DFT results

Q: What does DFT-r2SCAN give for Sr₃CoN₃ in No. 63 (remark: doubtful)?
A: The mh* (harmonic average over directions) is 1.227 m0.

Task: estimate the r2SCAN+D3(BJ) result for Si₈H₁₉AlCl₂N₂ in No. 4.
Answer: mh* (harmonic average over directions) 2.457 m0

Task: estimate the rev-vdW-DF2 result for carbon dioxide-III.
Answer: mh* (harmonic average over directions) 2.841 m0

Q: What does DFT-r2SCAN give for Cd₂BiPS₆ in No. 36?
A: The mh* (harmonic average over directions) is 0.888 m0.

Q: What does DFT-PBEsol give for ordered CaAgBiSe₁.₅S₁.₅ in No. 6 (lattice fixed to that of Sr₂Ag₂Bi₂Se₃S₃) (remark: doubtful)?
A: The mh* (harmonic average over directions) is 1.232 m0.

Task: estimate the r2SCAN+D3(BJ) result for AlInTe3 in R3m.
Answer: mh* (harmonic average over directions) 0.474 m0

Task: estimate the HSE06+D3 result for chlorine azide (N₃Cl) in No. 36 (remark: doubtful).
Answer: mh* (harmonic average over directions) 6.431 m0

Task: estimate the DFT (LDA) result for Bi₂Si₂O₇ in No. 12 ((001) plane strained biaxially by -0.5%).
Answer: mh* (harmonic average over directions) 0.864 m0

Task: estimate the DFT-r2SCAN result for Mg₂Pb₂Zn₃S₇ in No. 8 (lattice fixed to that of Mg₂Cd₂Zn₃S₇).
Answer: mh* (harmonic average over directions) 1.040 m0

Task: estimate the DFT-PBEsol result for ordered Hg₀.₂Mg₀.₈S in No. 82.
Answer: mh* (harmonic average over directions) 0.630 m0

Q: What does r2SCAN+D3(BJ) give for ScOF in Pmmn (remark: doubtful)?
A: The mh* (harmonic average over directions) is 1.453 m0.

Task: estimate the DFT-r2SCAN result for InGaB2As4 in Cm.
Answer: mh* (harmonic average over directions) 0.157 m0 and median optical transition energy E_med 4.237 eV

Q: What does mBJ give for LuAgO₂ in No. 194 (remark: doubtful)?
A: The mh* (harmonic average over directions) is 1.458 m0.

Task: estimate the r2SCAN+D3(BJ)-ATM+SOC result for HfSn3SSe7 in P3m1.
Answer: mh* (harmonic average over directions) 0.278 m0

Task: estimate the DFT-PBEsol result for ZrSiC₂ in No. 156 ((0001) plane strained biaxially by -0.75%) (remark: doubtful: the gap is so narrow that the bands may be inverted).
Answer: mh* (harmonic average over directions) 0.226 m0

Task: estimate the DFT-PBEsol result for BeSnZnSe3 in P3m1.
Answer: mh* (harmonic average over directions) 0.408 m0

Q: What does optB88-vdW give for C₆H₇N₃O₃ in No. 14 ((001) plane strained biaxially by +1.6%)?
A: The mh* (harmonic average over directions) is 5.357 m0.

Task: estimate the HISS result for pyrochlore-type lanthanum zirconate ((001) plane strained biaxially by -1%) (remark: doubtful).
Answer: mh* (harmonic average over directions) 0.820 m0

Task: estimate the DFT-PBEsol result for RbSr2BiO5 in Immm (remark: doubtful).
Answer: mh* (harmonic average over directions) 2.458 m0

Q: What does DFT-r2SCAN give for Ni2SiO4 in Fd-3m (at 10 GPa)?
A: The mh* (harmonic average over directions) is 1.352 m0 and the maximum local spin moment is 1.655 μ_B.
In experiments on Ni2SiO4 (Pnma) at ambient pressure, the ordered moment is 2.03 μB (for Ni, 2 K, neutron powder diffraction).

Task: estimate the DFT-PBEsol result for Na₂ZnSiSe₄ in No. 121.
Answer: mh* (harmonic average over directions) 0.946 m0, C11 44.59 GPa, C12 38.22 GPa, C13 25.53 GPa and C33 66.62 GPa

Task: estimate the r2SCAN+rVV10 result for SnS₂O₈ in No. 12 (remark: doubtful).
Answer: mh* (harmonic average over directions) 5.394 m0

Task: estimate the DFT (LDA) result for ordered Sn₀.₅Si₀.₅O₂ in No. 216 (remark: doubtful).
Answer: mh* (harmonic average over directions) 2.488 m0

Task: estimate the AM05 result for Cs2UO4 in Cmmm.
Answer: mh* (harmonic average over directions) 2.432 m0